Calculated properties

SnBiSbTe4 (R3m) by rev-vdW-DF2 → volume per atom 33.3 Å³ per atom
Hf4TaVNb2N8 (Fmm2) by DFT-PBEsol → volume per atom 10.6 Å³ per atom
delafossite LaCuO2 by DFT-PBEsol → volume per atom 17.7 Å³ per atom [measured: volume = 18.10 Å³/atom (diffraction)]
CrMoN2 (P63/mmc) by DFT-PBE (remark: doubtful) → volume per atom 9.1 Å³ per atom
NiCdAl4 (C2/m) by DFT-PBEsol → volume per atom 17.5 Å³ per atom
CsRb3Pd2Bi2As2 (Amm2) by DFT-PBE → volume per atom 36.6 Å³ per atom
BiSb3S3Te3 (Cm) by PET-MAD-S 1.6+D3(BJ) (machine-learned potential) → volume per atom 29.1 Å³ per atom
CoFe (Cmme) by MEAM (force field) → volume per atom 11.4 Å³ per atom [measured: CoFe (Pm-3m): volume = 11.66 Å³/atom (diffraction)]
niobyl arsenate (Pnma) by DFT-PBE → volume per atom 16.3 Å³ per atom
TiWMo2Al12 (P-1) by EAM (force field) → volume per atom 16.8 Å³ per atom
Cd4Mg3ZnSe3Te5 (Pm) by DFT-PBEsol → volume per atom 30.5 Å³ per atom
Cs2Pt3S2Se2 (Fmm2) by DFT-PBEsol → volume per atom 27.5 Å³ per atom
Ag2CuIn (P3m1) by PET-OMAD-S (machine-learned potential) → volume per atom 16.9 Å³ per atom
Si3Ge5 (P-43m) by DFT-PBEsol → volume per atom 21.6 Å³ per atom
Al3InPAs3 (Pmm2) by PET-OMAD-S (machine-learned potential) → volume per atom 23.4 Å³ per atom
Ga2Al2P3As (Cm) by GFN1-xTB (tight binding) → volume per atom 22.0 Å³ per atom
Cd2SSe (P3m1) by PET-MAD-S 1.6+D3(BJ) (machine-learned potential) → volume per atom 26.6 Å³ per atom
hexagonal zinc metatitanate by DFT-PBEsol → volume per atom 10.3 Å³ per atom
GaAl5P6 (C2/m) by PET-OMat-S (machine-learned potential) → volume per atom 16.3 Å³ per atom
GaSc2AlN4 (Pm) by DFT-PBE → volume per atom 12.7 Å³ per atom
Pt4InSb (C2/m) by PET-OMAD-S (machine-learned potential) → volume per atom 19.1 Å³ per atom
3R-tungsten disulphide (R3m) by DFT (LDA) → volume per atom 16.9 Å³ per atom [measured: volume = 17.74 Å³/atom (diffraction)]
MgCd3O4 (Pm-3m) by PET-MAD-S 1.6 (machine-learned potential) → volume per atom 12.3 Å³ per atom
Y2O2Te (I4/mmm) by MACE-MPA-0 (machine-learned potential) → volume per atom 19.3 Å³ per atom
PbGe2Si9C12 (P3m1) by PET-MAD-S 1.6 (machine-learned potential) → volume per atom 11.2 Å³ per atom
TaW (P2/m) by SevenNet-0 (machine-learned potential) → volume per atom 17.1 Å³ per atom
CdI2-type ferrous bromide by rev-vdW-DF2 → volume per atom 24.2 Å³ per atom [measured: volume = 25.63 Å³/atom (293 K, diffraction)]
PdNiSi2 (P21) by DFT-PBEsol → volume per atom 12.6 Å³ per atom
TiSiC2 (P3m1) by SevenNet-0 (machine-learned potential) → volume per atom 11.7 Å³ per atom
Y2Lu2S5O (C2) by MACE-MPA-0 (machine-learned potential) → volume per atom 22.5 Å³ per atom
Cs3CuS (P63/mmc) by SevenNet-l3i5 (machine-learned potential) → volume per atom 48.0 Å³ per atom
Bi2InSbS6 (Cm) by PBE+D3(BJ) → volume per atom 23.6 Å³ per atom